Q: What does PET-MAD-S 1.6+D3(BJ) (machine-learned potential) give for strontium zirconium oxide in R3m (in the SrTiO3 lattice) (remark: without LO-TO splitting)?
A: The top zone-centre optical mode is 854 cm-1.

Q: What does PBE+U give for Ir2MnF12 in I-42d?
A: The formation energy per atom is -2.1 eV atom⁻¹.

Task: estimate the MS2 result for rock-salt InN in Fm-3m (remark: doubtful; without LO-TO splitting).
Answer: top zone-centre optical mode 291 cm-1
As measured, InN (F-43m) has a highest zone-centre phonon of 457 cm⁻¹ (film, Raman scattering).

Q: What does HSE06 hybrid DFT give for a freestanding sheet of TlGaSSe (remark: doubtful)?
A: The electron affinity χ is 4.6 eV.